First-principles data

With DFT-PBEsol, we obtain for trigonal MgO₆Zn₅ [P3m1] (ε_[1-100] = +1.5%, uniaxial) a volume of 11.9 A^3/atom.

With DFT-PBEsol, we obtain for hexagonal AlNTi₂ [P6₃/mmc] ((10-10)-plane biaxial strain: +1%) a N(E) within ~0.2 eV of E_F of 0.471 states/eV per atom, an E_strain of 2.934 meV atom⁻¹ and a half-trace of the in-plane stress tensor (compression negative) of 3.537 GPa.

With PBE0@PBE, we obtain for hexagonal Cl₃La [P6₃/m] (at p = 4 GPa) a calculated bandgap energy of 7.57 eV. Experimentally, Cl3La (P63/m) at ambient pressure has a band gap of 7.0 eV.

With DFT-PBE, we obtain for orthorhombic MoN₆Ta₂W₃ [Amm2] (ε_[010] = +4.5%, uniaxial) a lattice parameter a of 5.721 angstrom, a cell parameter along the b axis of 3.031 angstrom, a c of 14.95 angstrom, a mass per unit volume of 14.01 g/cm3, a nearest-neighbor distance averaged over all atoms of 2.195 angstrom and a distance from nitrogen to the closest atom in its first coordination shell of 2.173 angstrom.

With rev-vdW-DF2, we obtain for W2Mo2Se5Te3 [P3m1] (-1% uniaxial strain along [11-20]) a volume of 22.1 A^3/atom.

With HSEsol, we obtain for trigonal As₂Ga₃P [P3m1] (at the lattice parameters of In₃PAs₂) a calculated bandgap energy of 0.00 eV.

Calculations on tetragonal CrN₅Ti₃Zr [I4mm] with AM05 yield a N(E) within ~0.2 eV of E_F of 0.387 states/eV per atom, a spin polarization P close to the Fermi level of -10.41 % and a maximum atom-resolved spin moment of 2.432 Bohr magnetons.

Calculations on KNiVF6 [Imma] with PBE+U yield a volume of 15.7 A^3/atom.